Simulation summary

We ran DFT (PBEsol) on HfW2ZrSi4 (space group Pm) and found that its electronic DOS in a window of about ±0.4 eV centered on the Fermi energy is 0.497 states/eV per atom.
We ran PW91 on FeGe2 (space group Fmmm) (remark: doubtful: the run may have ended in a false, metastable or unconverged electronic or spin state) and found that its electronic DOS in a window of about ±0.4 eV centered on the Fermi energy is 0.455 states/eV per atom and its maximum local spin moment is 1.298 μB. In the lab, FeGe2 (I4/mcm) shows an ordered moment of 1.2 μB (for Fe).
When TaHfW2N4 (space group Pmm2) (Pmm2 ordered phase, 44% dissimilar pairs) is calculated with rSCAN, the electronic DOS in a window of about ±0.4 eV centered on the Fermi energy is 0.270 states/eV per atom.
We ran DFT (PBEsol) on VMoN2 (space group P3m1) (P3m1 ordered phase, 19% dissimilar pairs) and found that its electronic DOS in a window of about ±0.4 eV centered on the Fermi energy is 0.370 states/eV per atom and its relative energy vs. the P3m1 ordering with 12% heteroatomic pairs is -8.793 meV atom⁻¹.
We ran DFT (PBE) on CoAgAl2 (space group P4/mmm) (magnetic ordering: ferromagnetic) and found that its electronic DOS in a window of about ±0.4 eV centered on the Fermi energy is 0.362 states/eV per atom, its near-EF spin polarization is 5.22 % and its maximum local spin moment is 0.543 μB.
We ran DFT (PBEsol) on Ag5In3Sb4 (space group Pmm2) (+5.4% shear strain between [001] and [010]) (remark: doubtful) and found that its electronic DOS in a window of about ±0.4 eV centered on the Fermi energy is 0.375 states/eV per atom.
When ZrNb3O8 (space group Pmmm) is calculated with DFT (PBEsol), the electronic DOS in a window of about ±0.4 eV centered on the Fermi energy is 0.492 states/eV per atom.
We ran DFT (PBEsol) on Ta9Co2S6 (space group P-62m) (biaxial ε∥ = +1.5%, (0001) plane) and found that its electronic DOS in a window of about ±0.4 eV centered on the Fermi energy is 0.496 states/eV per atom.